Computed values

ordered HgSe$_{0.5}$Te$_{0.5}$ (P3m1, no. 156); PBEsol; computed electronic band gap 0.00 eV
In$_2$BSb$_3$ (I$\bar{4}$m2, no. 119); r2SCAN; computed electronic band gap 0.00 eV
Cs2KIrF6 (Fm-3m), (110) surface, 9.6 Å film; BLYP; computed electronic band gap 1.69 eV
InPd$_7$, (100) slab, t ≈ 8 Å, outermost In atoms replaced with Cd; HSE06; computed electronic band gap 0.00 eV
NiCo$_3$Ru$_2$(11$\bar{2}$0) slab (P3m1, no. 156), 6.5 Å thin film; HSEsol; computed electronic band gap 0.00 eV
calcium zirconate(11$\bar{2}$0) slab (R3c, no. 161), 11.3 Å thin film; HSE06; computed electronic band gap 5.24 eV
CsUAgSe3 (Cmcm), (110) surface, 4.0 Å film; HSE06; computed electronic band gap 2.14 eV
Ga2TeSe (P3m1), sheet, 1 layer; PBE0@PBE; computed electronic band gap 2.71 eV [experiment: GaTe0.5Se0.5 (alloy, monoclinic, C2/m): band gap = 1.8 eV (nanostructure, photoluminescence)]
PdRhFe(1 1 0) slab (P4/nmm, no. 129), 5.7 Å thin film; HSE12; computed electronic band gap 0.00 eV
MgCaLiNaBr$_6$ (R3, no. 146); HSE06; computed electronic band gap 5.48 eV
HgCd$_4$S$_3$Se$_2$ (R3m, no. 160); HSE12s; computed electronic band gap 1.34 eV
cobalt monogermanide(0 0 1) slab (Pnma, no. 62), 12.1 Å thin film; HSE06; computed electronic band gap 0.00 eV [experiment: bulk CoGe (P213): band gap = 0 eV (metallic, no gap)]